Simulation summary

* SiSeS in P2₁/c: HSE06+D3 V/N 23.9 A^3/atom
* Sb2Se3 in Pnma: HSE06+D3 V/N 25.6 A^3/atom [experimental value: volume 27.09 Å³/atom (diffraction)]
* SrNb₂Sb₂O₉ in I4/mmm: hybrid DFT (HSE06) V/N 12.9 A^3/atom
* Sc5Pt2Pb in I4/mcm, no spin: DFT (r2SCAN) V/N 21.5 A^3/atom
* La₃MgN (lanthanum magnesium nitride) in Pm3̄m: DFT (r2SCAN) V/N 27.8 A^3/atom
* BeHgGe₂P₄ in I4̄: DFT (r2SCAN) V/N 19.8 A^3/atom
* YAlC (yttrium aluminum carbide) in Cmcm: optB86b-vdW V/N 16.2 A^3/atom
* Y4Pd3Ga16 in P4/mmm: DFT (r2SCAN) V/N 18.2 A^3/atom
* Bi₃GaSe₆ (bismuth gallium selenide) in R3m: r2SCAN+rVV10 V/N 27.1 A^3/atom
* Ag2HgGeTeS3 in P1: r2SCAN+rVV10 V/N 24.3 A^3/atom
* Bi₃TeSe₂ in P3̄m1: HSE06+D3 V/N 29.5 A^3/atom
* Zn₄SeS₃ in Pmn2₁: r2SCAN+rVV10 V/N 20.1 A^3/atom
* dimolybdenum carbide (Mo₂C) in P3̄1m: r2SCAN+rVV10 V/N 12.4 A^3/atom
* perovskite praseodymium scandate: hybrid DFT (HSE06) V/N 13.1 A^3/atom [experimental value: volume 13.01 Å³/atom (298 K, diffraction)]
* Rb2AgTbCl6 in Fm-3m: r2SCAN+rVV10 V/N 29.5 A^3/atom
* CaCd₃Se₄ (calcium cadmium selenide) in P4̄3m: r2SCAN+rVV10 V/N 29.9 A^3/atom